DFT (PBE) predicts that In4SiGe3O14 (space group R-3m) (-3% uniaxial strain along [1-100]) has a volume of 10.6 Å³ per atom. r2SCAN meta-GGA gives B4P3N (space group P-43m) a formation energy from the elements of -0.34 eV atom⁻¹. DFT (PBEsol) gives a sheet of CdCl2 a valence band maximum below the vacuum level of 7.89 eV. PBE+D4 gives MgZnAs2O7 (space group C2/m) (C2 site ordering, fraction of unlike pairs = 67%) a harmonic average of the effective mass of holes over crystal directions of 2.676 m_0. DFT (PBEsol) gives Ta3VO10 (space group Pm) (constrained to the Ta3NbO10 lattice) a computed band gap of 1.32 eV. MEAM (force field) predicts that MnFeCo (space group I4mm) (uniaxially strained by -3% along [110], zero transverse strain) has an energy difference ΔE with respect to the unstrained lattice of 7.632 meV atom⁻¹ and a tension-positive uniaxial stress of -7.123 GPa. optB88-vdW predicts that SnPtS4 (space group C2/m) ((001) plane strained biaxially by +1.5%) has a volume of 22.2 Å³ per atom. DFT-LDA predicts that MnCoNi6 (space group R-3m) (at a pressure of 4 GPa) has a DOS near EF (about ±0.2 eV) of 1.457 states/eV per atom, a degree of spin polarisation around EF of -23.09 % and a highest spin magnetic moment among all atomic sites of 2.771 Bohr magnetons. DFT (PBE) gives VMn2Si (space group Fm-3m) a magnetic moment per atom of 0.21 μB/atom. rev-vdW-DF2 gives ordered W0.5Mo0.5PBr (space group P-6m2) a lattice parameter a of 3.225 Å, a unit-cell edge length c of 12.41 Å, a theoretical density of 7.449 g/cm3 and a mean NN distance of 2.551 Å. PET-OMat-S (machine-learned potential) predicts that Ta3Mn3Sb2 (space group Pmm2) (+2.4% biaxial strain in the (010) plane) has an energy difference ΔE with respect to the unstrained lattice of 15.42 meV atom⁻¹ and an average in-plane stress (tensile positive) of 6.067 GPa. r2SCAN meta-GGA predicts that Pb3Zr2TiO9 (space group Pm) (under biaxial strain of +1.6% in the (010) plane, other dimensions fixed) has an energy difference ΔE with respect to the unstrained lattice of 5.211 meV atom⁻¹ and an average in-plane stress (tensile positive) of 3.893 GPa. DFT (PBE) predicts that Sr2ZrRuO6 (space group I4/m) has a DOS near EF (about ±0.2 eV) of 0.257 states/eV per atom, a degree of spin polarisation around EF of -98.04 % and a highest spin magnetic moment among all atomic sites of 1.217 Bohr magnetons. LAK predicts that a sheet of CdZnF4 (+3.6% uniaxial strain along a shortest lattice vector, other dimensions held) has an E_vac − E_CBM of 4.47 eV. DFT (PBEsol) gives CsCl-type RuSi (space group Pm-3m) a volume of 12.4 Å³ per atom. HSE06 hybrid DFT gives Nb3AsP2 (space group Cc) (remark: doubtful: it includes the strain energy of another functional's geometry) an energy relative to the ordered C2 structure of 1.464 meV atom⁻¹. PBE0@PBE predicts that CaMgC2O6 (space group R-3) (on the lattice of CaCdC2O6) has a computed band gap of 7.89 eV. HSE06@PBE predicts that Ge3N4 (space group I-43d) has a computed minimum direct band gap of 3.362 eV. DFT (PBE) gives Mg5ZnO6 (space group P2/m) an ε(0) of 12.7. DFT (PBE) predicts that HfC (space group P63/mmc) (remark: doubtful) has a mean Fermi speed of 4.633 10⁵ m/s. DFT (PBEsol) gives In2GaAsBi2 (space group P3m1) (at a pressure of 2 GPa) a volume of 31.1 Å³ per atom. r2SCAN meta-GGA predicts that RbMnAlF6 (space group Imma) has a magnetic moment per atom of 0.00 μB/atom. DFT (PBE) gives ordered Ba0.5Sr0.5TiO3 (space group I4mm) (remark: doubtful: the cell's symmetry or starting geometry may have kept it from a lower structure) a volume of 12.9 Å³ per atom. RPBE gives a sheet of ZrMoS4 (+2% biaxial strain in its plane) (remark: doubtful: the gap is so narrow that the bands may be crossed or inverted) a computed minimum direct band gap of 0.234 eV. DFT (PBEsol) predicts that AgPbAs (space group P42/mmc) (at a pressure of 1.5 GPa) has a lowest Γ-point phonon frequency excluding acoustic modes (imaginary reported as negative) of -64.58 cm⁻¹. DFT (PBEsol) gives Sr2YRuO6 (space group R-3) (remark: doubtful: the gap is so narrow that the bands may be crossed or inverted) a computed band gap of 0.13 eV. DFT (PBEsol) gives ordered Ca0.75Sr0.25 (space group P63/mmc) a volume of 43.5 Å³ per atom. PET-OMAD-S (machine-learned potential) predicts that KN3 (space group P4/mmm) has a C44 of 0.46 GPa and a Hill-averaged Poisson ratio of 0.384. DFT (PBEsol) predicts that Sn4Ge2SeTe5 (space group P3m1) ((0001) plane strained biaxially by +1.5%) has a volume of 29.1 Å³ per atom. DFT (PBEsol) gives Ti4AlN3 (space group P63/mmc) ((0001) plane strained biaxially by -1%) a volume of 10.9 Å³ per atom. Experiment gives unstrained Ti4AlN3 (P63/mmc) a volume of 11.33 Å³/atom (diffraction). optB88-vdW predicts that ordered In0.25Ga0.75Se0.75S0.25 (space group P3m1) ((0001) plane strained biaxially by +1%) has a conduction-band effective mass of 0.10 m_0. PBE+D3(BJ) predicts that ordered MoS1.75Se0.25 (space group P3m1) ((0001) plane strained biaxially by -1.5%) has a lattice strain perpendicular to the (0001) planes of 0.536 %.